Within HSE06, the (100) surface of tetragonal Ru2SrGeAs (space group I4mm) (4.2 Å thin film) is found to have a vacuum work function of 4.02 eV.
L12 Pd3Ti (space group Pm-3m) was studied in EAM (force field), where its V/N equals 15.7 A^3/atom. Measurements on it find a volume of 13.94 Å³/atom (diffraction).
Pb incorporated on the P sublattice (Pb_P) in monoclinic FePSe (space group P2_1/c) (1-in-12 replacement) was studied in PET-MAD-S 1.6 (machine-learned potential), where its substitution energy equals 2.12 eV.
orthorhombic IrTiHf2O8 (space group Cmm2) was studied in r2SCAN, where its electronic DOS in a window of about ±0.4 eV centered on the Fermi energy equals 0.190 states/eV per atom, its electron spin polarization in an energy window around EF equals -61.60 % and its highest spin moment of any atom equals 0.526 μ_B.